At the PET-MAD-S 1.6+D3(BJ) (machine-learned potential) level, Al3 N6 Sc2 Y1 (space group P2/m) shows a formation energy of -1.6 eV per atom.
According to r²SCAN+rVV10, Bi1 I2 Sb1 Se2 (space group Pmc2₁) (remark: doubtful: it includes the strain energy of another functional's geometry) has a formation energy of -0.6 eV per atom.
At the PET-OMat-S+D3(BJ) (machine-learned potential) level, As3 Ga2 In3 Sb2 (space group R3m) shows a formation energy of -0.1 eV per atom.
At the rSCAN level, Hf2 N6 W3 Zr1 (space group P3) (remark: doubtful: it includes the strain energy of another functional's geometry) shows a formation energy of -1.2 eV per atom.
According to SCAN, F5 Mg1 V1 (space group C2/c) (remark: doubtful: it includes the strain energy of another functional's geometry) has a formation energy of -3.5 eV per atom.
According to GGA-PBE, ferroelectric LiTaO₃ (remark: doubtful: it includes the strain energy of another functional's geometry) has a formation energy of -2.7 eV per atom. Experimentally, it has a formation enthalpy of -1416 kJ/mol (rhombohedral, powder, 298 K, oxide melt solution calorimetry with thermochemical cycle).
According to r²SCAN, Co5 Fe2 (space group C2/m) (remark: doubtful: it includes the strain energy of another functional's geometry) has a formation energy of 0.0 eV per atom.
According to r²SCAN+rVV10, Ge2 Ni1 Pd1 (space group Pmn2₁) (remark: doubtful: it includes the strain energy of another functional's geometry) has a formation energy of -0.3 eV per atom.